formula	space group	system	measured	functional	remark	result
Ir-Rh-In compound IrRh₂In₃	-	thin (010)-oriented layer, roughly 13 Å in thickness, a {110} face of the cubic parent, outermost indium substituted with gallium	-	HISS+SOC	-	vacuum work function 4.73 eV
Nb2O3	C2/c	-	-	r2SCAN+D3(BJ)-ATM	-	mean density of states in a window of roughly ±0.2 eV centred on EF 0.232 states/eV per atom
Si4C3Ge	Pmn21	(100) surface, 8.0 Å film	-	DFT-PBEsol	-	ionization energy 4.83 eV
corundum-type In2O3	R-3c	Lu substituting for In, 1 in 12	-	MS1	doubtful: it includes the strain energy of another functional's geometry	energy of substitution -4.85 eV
monoclinic hafnium titanium tin sulfide (HfTiSnS₆)	Cm, No. 8	-	-	r2SCAN+D3(BJ)	-	average volume per atom 21.6 Å^3/atom
AlB2-type vanadium diboride	P6/mmm, No. 191	substitutional Ni impurity at the vanadium site (Ni_{V}), 1/8 substitution	-	HSE03	-	mean density of states in a window of roughly ±0.4 eV centred on EF 0.297 states/eV per atom
Zn7Se2Te5	Cm	Br substituting for Te (site 5 of 5), 1 in 15	-	DFT (LDA)	doubtful: it includes the strain energy of another functional's geometry	energy of substitution 0.58 eV
rhombohedral lanthanum zinc platinum oxide (La₂ZnPtO₆)	R3̄, No. 148	(112̄0) slab, 11.4 Å slab	-	HISS+SOC	-	calculated smallest direct gap 2.962 eV
triclinic GaPSe₃Te	P1, No. 1	substitutional Si impurity at the Ga site (SiGa), 1/6 substitution	-	PBEsol+D3	doubtful: it includes the strain energy of another functional's geometry	energy of substitution 1.13 eV
Al3PAsSb	P1	neutral Al vacancy (site 2 of 6), 48-atom cell	-	DFT-HSE06	-	calculated largest Eg near the Fermi energy 0.956 eV; calculated energy gap between occupied and unoccupied states 0.000 eV
tetragonal barium copper oxide (BaCu₂O₂)	I4₁/amd, No. 141	-	-	DFT-HSE06	-	calculated largest Eg near the Fermi energy 2.609 eV; calculated energy gap between occupied and unoccupied states 2.609 eV
GeSi4	I41/amd	-	-	DFT-PBEsol	-	E_form 0.01 eV/atom
tetragonal magnesium ruthenium phosphide (Mg₂Ru₂P)	P4/mbm, No. 127	(100) slab, 9.0 Å slab	-	DFT-HSE06	doubtful: the k-mesh, or the interpolation on it, may be too coarse	vacuum work function 3.33 eV
InAl8	I4/mmm	(001) surface, 6.0 Å film	-	TASK	-	vacuum work function 4.46 eV
monoclinic ordered In₀.₁₂₅Ga₀.₅Al₀.₃₇₅N	Pm, No. 6	neutral vacant Ga site (VGa) (site 4 of 4), 64 atoms per supercell	-	vdW-DF2	-	calculated energy gap between occupied and unoccupied states 0.442 eV
lithium niobate-type zinc metagermanate	-	substitutional Fe impurity at the Zn site (FeZn), 1/8 substitution	-	DFT-r2SCAN	doubtful: the run may have ended in a false, metastable or unconverged electronic or spin state	net spin magnetic moment per cell 4.074 Bohr magnetons
orthorhombic BiCuF₂S	Cmcm, No. 63	(100) slab, 5.8 Å slab	-	DFT-PBEsol	-	ionization energy 6.10 eV
Co2AlGe2	P-3m1	(0001) surface, 14.1 Å film	-	v2-sregTM	-	mean density of states in a window of roughly ±0.2 eV centred on EF 0.381 states/eV per atom
tetragonal Co-Ni-Cu compound CoNi₄Cu	P4/mmm, No. 123	-	-	DFT-PBEsol	-	frequency of the lowest Γ-point optical mode (negative values denote imaginary frequencies) 114.6 1/cm
beta-Li3TaO4	C2/c	Se substituting for O (site 4 of 4), 1 in 16	undoped Li3TaO4 (C2/c): smallest direct gap = 4.85 eV (diffuse reflectance)	evGW@r2SCAN	-	calculated largest Eg near the Fermi energy 5.357 eV; calculated energy gap between occupied and unoccupied states 5.357 eV
tetragonal Co-Cu-Ga compound Co₅CuGa₄	P4/mmm, No. 123	(110) slab, 6.0 Å slab	-	DFT-PBEsol	-	mean density of states in a window of roughly ±0.2 eV centred on EF 1.143 states/eV per atom; DOS spin polarization near EF -55.90 %; largest atomic spin magnetic moment 1.157 Bohr magnetons
Ca2NH	R-3m	(11-20) surface, 14.1 Å film	-	DFT-PBEsol	-	surface energy σ 1.23 J/m²
monoclinic ordered Mg₀.₄Zn₀.₃Cd₀.₃Se₀.₈Te₀.₂	Cm, No. 8	-	-	DFT-PBEsol	-	hole effective mass (harmonic mean over directions) 0.434 m₀; excess enthalpy over a mechanical mixture of R3m Mg₂Zn₃Se₄Te and R3m Mg₂Cd₃Se₄Te 1.003 meV per atom
Sc5PtIn4	P4/mmm	-	-	SG4	doubtful: it includes the strain energy of another functional's geometry	E_form -0.63 eV/atom
CaScCu2Ge2	P-3m1	neutral Sc vacancy, 24-atom cell, from the pure elements	-	PET-MAD-S 1.6 (machine-learned potential)	-	formation energy E_f 3.21 eV
cubic Y-Sc-Ir-Zn compound YScIrZn	F4̄3m, No. 216	(110) slab, 7.1 Å slab	-	r2SCAN+SOC	-	vacuum work function 3.53 eV
tetragonal CdGeS₄Tl₂	I4̄2m, No. 121	-	-	DFT-PBEsol	-	stiffness matrix element C13 18.74 GPa; stiffness matrix element C33 94.28 GPa; stiffness matrix element C44 8.69 GPa; ν (Hill average) 0.333; polycrystalline longitudinal sound velocity 2.840 km s⁻¹; transverse acoustic velocity vT in polycrystalline form 1.420 km s⁻¹
cubic C₇GeSi₈	F4̄3m, No. 216	neutral antisite C on the Si sublattice (CSi) (4-fold site), 64 atoms per supercell	-	r2SCAN+rVV10	-	calculated energy gap between occupied and unoccupied states 0.000 eV
orthorhombic Pt-Pd compound Pt₄Pd₃	Immm, No. 71	(010) slab, 3.9 Å slab	-	HISS	doubtful: it includes the strain energy of another functional's geometry	surface energy σ 1.76 J/m²
rhombohedral hafnium tantalum carbide (HfTaC₂)	R3̄m, No. 166	substitutional Nb impurity at the Ta site (NbTa), 1/7 substitution	-	DFT (LDA)	doubtful: it includes the strain energy of another functional's geometry	energy of substitution 0.20 eV
cubic Ti-Ta-Cr compound TiTaCr₄	F4̄3m, No. 216	substitutional Hf impurity at the Ti site (HfTi), 1/4 substitution	-	SevenNet-l3i5 (machine-learned potential)	-	energy of substitution 0.09 eV
monoclinic Mn-Au-Ag compound MnAu₆Ag₂	C2/m, No. 12	-	-	DFT (LDA)	doubtful: it includes the strain energy of another functional's geometry	E_form 0.00 eV/atom